{"formula": "Cu5ScY4", "sg": "P4/mmm, no. 123", "xc": "DFT-LDA", "remark": "doubtful: it includes the strain energy of another functional's geometry", "ΔE_f [eV/atom]": -0.23}
{"formula": "pyrite-type RuO2", "case": "Ga(Ru) defect, 1 in 8", "xc": "HSE06 hybrid DFT", "density of states N(E) averaged over approximately E_F ± 0.4 eV [states/eV per atom]": 0.261}
{"formula": "InTa3", "case": "(110)-oriented film, about 7 Å thick, with Cd for the outermost In", "xc": "DFT (PBEsol)", "density of states N(E) averaged over approximately E_F ± 0.2 eV [states/eV per atom]": 1.028}
{"formula": "RbIO2F2(100) surface", "sg": "Pca21, no. 29", "case": "12.7 Å film", "xc": "DFT (PBEsol)", "surface energy [J m-2]": 0.21}
{"formula": "Ti4NbGa3", "sg": "I4/mcm", "case": "(101) surface, 6.7 Å film", "xc": "DFT (PBEsol)", "mean NN distance [Å]": 2.612, "distance between the top and bottom atomic planes of the slab [Å]": 5.513, "separation of the closest pair of atoms [Å]": 2.473}
{"formula": "InGa5Se5S", "sg": "Cm", "case": "sheet, 2 layers", "xc": "rVV10", "hole eff. mass (directional harmonic avg.) [m₀]": 2.384}
{"formula": "chalcopyrite GaCuSe2", "case": "Ga(i) (q = 0) defect, 32-atom cell, from the pure elements", "xc": "PET-OMAD-S (machine-learned potential)", "ΔE_f [eV]": 2.23}
{"formula": "Hf3PAs", "sg": "Cmcm", "xc": "HISS", "calculated energy band gap [eV]": 0.00}
{"formula": "Ca2CoTeO6", "sg": "P21/c", "expt.": "ordered moment 2.37 μB (for Co, at 2.2 K, by neutron diffraction, on a powder)", "xc": "PBEsol+SOC", "maximum spin magnetic moment on a single atom [μ_B]": 2.548, "largest single-atom μ_orb (magnitude) [μ_B]": 0.175}
{"formula": "Ga2MoNb2(101) surface", "sg": "P4/mbm, no. 127", "case": "9.3 Å film", "xc": "DFT (PBEsol)", "surface energy [J m-2]": 2.56}
{"formula": "PdMoTa2(110) surface", "sg": "P4/mmm, no. 123", "case": "4.6 Å film", "xc": "r2SCAN meta-GGA", "density of states N(E) averaged over approximately E_F ± 0.2 eV [states/eV per atom]": 0.913}
{"formula": "Mg5Al9", "sg": "R-3m", "case": "neutral Mg-on-Al antisite (site 2 of 3), 56-atom cell", "xc": "r2SCAN meta-GGA", "mean radial displacement of the defect's first coordination shell (positive outward) [Å]": 0.067, "greatest distance moved by any host atom [Å]": 0.191}